crystal & symmetry & system & lab value & theory & theoretical minimum direct band gap [eV] \\
\hline
orthorhombic KNa$_{2}$P & Pmmn & (100) facet, 4.9 Å thick film & - & GW (G0W0@r²SCAN) & 1.491 \\
orthorhombic ordered InAs$_{0.5}$Sb$_{0.5}$ & Pmc2$_{1}$ & (110) facet, 7.7 Å thick film & InAs0.5Sb0.5 (alloy, zinc blende, F-43m): band gap = 0.11 eV (film, 5 K, magneto-infrared transmission) & TM & 0.928 \\
rhombohedral CdCl$_{2}$ & R$\bar{3}$m & isolated sheet, 3 monolayers & bulk CdCl2 (R-3m): band gap = 6.4 eV (single crystal, near-normal-incidence reflectance) & r2SCAN & 4.368 \\
RaTe & - & thin film exposing the (110) face, thickness of about 13 Å, with substitution of the outermost Ra by Ba & - & HSE06 & 1.987 \\
orthorhombic Sb$_{2}$Te$_{3}$ & Fdd2 & (110) facet, 9.5 Å thick film & - & LDA & 0.772 \\
Sn2PtSe6 & C2/m & sheet, 2 layers & - & HISS+SOC & 1.756 \\
rhombohedral CaAgF$_{3}$ & R3c & (11$\bar{2}$0) facet, 5.9 Å thick film & - & HISS & 5.321 \\
cubic PbS$_{2}$ & Pa$\bar{3}$ & (110) facet, 9.7 Å thick film & - & HSE12 & 2.318 \\
tetragonal ScZrTaO$_{6}$ & P4$_{2}$nm & - & - & HSE06 & 5.118 \\
monoclinic KICl$_{2}$ & C2/c & (001) facet, 4.3 Å thick film & - & PBEsol & 2.744 \\
tetragonal Cs$_{2}$YbCl$_{4}$ & I4/mmm & - & - & HISS & 3.430 \\
InGaSb2 & Pmn21 & (010) surface, 18.0 Å film & bulk Ga0.5In0.5Sb (alloy, F-43m): band gap = 0.34 eV & HSEsol & 0.780 \\
monoclinic Sb$_{6}$Se$_{4}$Te$_{5}$ & C2/m & isolated sheet, 2 monolayers & - & HSE06+D3(BJ) & 0.468 \\
monoclinic AlTe & C2/m & - & - & HSE06@PBE & 2.282 \\
HgGeS & - & thin film exposing the (11$\bar{2}$0) face, thickness of about 9 Å, with substitution of the outermost Ge by Sn & - & HSE06 & 1.341 \\
hexagonal Na$_{3}$Ba$_{3}$PBi$_{2}$ & P$\bar{6}$2m & - & - & r²SCAN+SOC & 0.617 \\